C24H16Cl2Cu2N2O2 (P-1): theory against experiment

Volume: calculated: r²SCAN+rVV10 9.94 Å³/atom | expt.: 10.39 Å³/atom (293 K, diffraction)